Within rev-vdW-DF2, Ge2InSbTe5 (P3m1) (-0.5% axial strain in the [11-20] direction) is found to have a volume of 30 Å³/atom.
Ti8Mo4CN3 (P-3m1) (at 4 GPa) was studied in MACE-MPA-0 (machine-learned potential), where its volume equals 13 Å³/atom.
Within GGA-PBE, rocksalt lanthanum antimonide (under biaxial strain of +1% in the (001) plane) is found to have a volume of 36 Å³/atom. Experimentally, unstrained LaSb (Fm-3m) has a volume of 34.35 Å³/atom (diffraction).
ordered PtNiSi0.5Ge1.5 (Pm) (+1.2% axial strain in the [010] direction) was studied in PET-OMat-S (machine-learned potential), where its volume equals 15 Å³/atom.
AlB2N3 (R32) was studied in r2SCAN+D3(BJ), where its volume equals 11 Å³/atom.
Ge4Si3 (R3m) (under biaxial strain of -2.4% in the (0001) plane) was studied in GFN1-xTB (tight binding), where its volume equals 23 Å³/atom.
Within SevenNet-0 (machine-learned potential), L12 PtFe3 (Pm-3m) is found to have a volume of 13 Å³/atom. In the lab, it shows a volume of 12.97 Å³/atom (diffraction).
ZnCd2Se2Te (P3m1) was studied in PET-OMAD-S (machine-learned potential), where its volume equals 28 Å³/atom.
Cd2SeTe (P3m1) (+3% biaxial strain in the (0001) plane) was studied in bond-order (force field), where its volume equals 32 Å³/atom.
Within r2SCAN+D3(BJ), P2O3 (Fd-3m) is found to have a volume of 16 Å³/atom. In experiments on P2O3 (P21/m), the volume is 16.60 Å³/atom (diffraction).
Within MACE-MPA-0 (machine-learned potential), Zn2PbSn (Pm) (+1% biaxial strain in the (001) plane) (remark: doubtful) is found to have a volume of 23 Å³/atom.
LaRu2P2 (I4/mmm) was studied in r²SCAN, where its volume equals 18 Å³/atom.
Within PET-MAD-S 1.6 (machine-learned potential), Pb3CGe2 (Cm) is found to have a volume of 27 Å³/atom.
B1 lead sulfide (+2.4% axial strain in the [111] direction) was studied in GGA-PBEsol, where its volume equals 26 Å³/atom. As measured, unstrained PbS (Fm-3m) has a volume of 26.15 Å³/atom (diffraction).
Within GGA-PBE, Zr2Tl3Al3 (P-4m2) is found to have a volume of 21 Å³/atom.
Within GGA-PBE, TaCuAl2 (I4/mmm) is found to have a volume of 16 Å³/atom.